First-principles data

[DFT (PBEsol)] Sr3HfTi2O9 (space group Cmmm), +2% biaxial strain in the (001) plane, other dimensions held: calculated E_gap = 2.05 eV
[HSE06@PBE] WHfO₅ (space group I4mm, no. 107), P = 12 GPa: calculated E_gap = 3.60 eV
[PBEsol+D3] HgCdS₂ (space group Pmn2₁, no. 31): calculated E_gap = 0.41 eV
[DFT (PBE)] AlGaIn₂Sb₄ (space group Fmm2, no. 42), -1.5% equibiaxial strain in (001): calculated E_gap = 0.00 eV
[HSE06@PBE] HfSiC₂ (space group P6₃mc, no. 186), +1.5% equibiaxial strain in (101̄0): calculated E_gap = 1.69 eV
[PBE0@PBE] Al₃InO₆ (space group C2/m, no. 12): calculated E_gap = 5.66 eV
[DFT (LDA)] SrPd2AsP (space group I4mm): calculated E_gap = 0.00 eV
[DFT (PBE)] NbHf₅C₆ (space group C2/m, no. 12), +2% (001) biaxial strain, out-of-plane dimension fixed: calculated E_gap = 0.00 eV
[HSE06@PBE] MoWS₄, 2D sheet, uniaxial ε = -2% along the shortest lattice translation: calculated E_gap = 2.43 eV
[DFT (PBEsol)] Pt₄MoZrSi₆ (space group Pm, no. 6), +1.5% strain applied along the [001] axis: calculated E_gap = 0.00 eV
[DFT (r2SCAN)] Ti₂CN (space group Pmmn, no. 59), -0.8% strain applied along the [010] axis: calculated E_gap = 0.00 eV
[HSE06@PBE] AlInS₃ (space group R3̄, no. 148): calculated E_gap = 2.37 eV
[DFT (PBE)] GaSc₂Y₃N₆ (space group P3m1, no. 156), same cell size and shape as Y₃Sc₂InN₆: calculated E_gap = 0.44 eV
[LAK] Hf3TiN4 (space group Pm-3m): calculated E_gap = 0.00 eV
[optB88-vdW] Nb₃Ti₄ZrN₈ (space group R3m, no. 160), P = 20 GPa: calculated E_gap = 0.00 eV
[B3LYP] MoWSSe₃ (space group P3m1, no. 156), +1% strain applied along the [112̄0] axis: calculated E_gap = 1.58 eV
[DFT (PBE)] Zr₃Si₅C₈ (space group P3m1, no. 156), +2% strain applied along the [0001] axis: calculated E_gap = 0.77 eV
[r2SCAN+D3(BJ)] InS (space group P63/mmc), started as wurtzite: calculated E_gap = 0.00 eV [measured: InS (orthorhombic, Pnnm): band gap = 1.9 eV]
[GW (G0W0@PBE)] GeSiO₄ (space group Cmmm, no. 65), -1.2% strain applied along the [001] axis: calculated E_gap = 5.71 eV
[HSE06@PBE] GaP, +2.4% equibiaxial strain in (001): calculated E_gap = 1.91 eV [measured: unstrained GaP (zincblende, F-43m): band gap = 2.3 eV (300 K)]
[DFT (LDA)] Mn₄SeTe₃ (space group P4mm, no. 99), +0.5% equibiaxial strain in (001): calculated E_gap = 0.25 eV
[revPBE] Pb2SSe (space group R-3m): calculated E_gap = 0.34 eV [measured: PbS0.5Se0.5 (alloy, Fm-3m): band gap = 0.33 eV (300 K)]
[DFT (PBEsol)] LaHf3Bi5 (space group P-62m), at 4.5 GPa: calculated E_gap = 0.00 eV
[DFT (PBEsol)] ZnP₄ (space group P4₁2₁2, no. 92), +2.4% [100] uniaxial strain, lateral dimensions fixed: calculated E_gap = 0.72 eV